compound, space group, experiment, method, result
F7Fr2KMn2, I4/mmm, -, HSE06, largest sphere-integrated Mn moment magnitude 4.22 μ_B
Sr2Co2O5, C2, "SrCoO2.5 (Ima2): ordered moment 3.12 μB (for Co, give or take 0.13, the larger of two, on the octahedral site, at 10 K, by neutron diffraction, on a powder)", HSE06, largest sphere-integrated Co moment magnitude 2.78 μ_B; largest sphere-integrated O moment magnitude 0.25 μ_B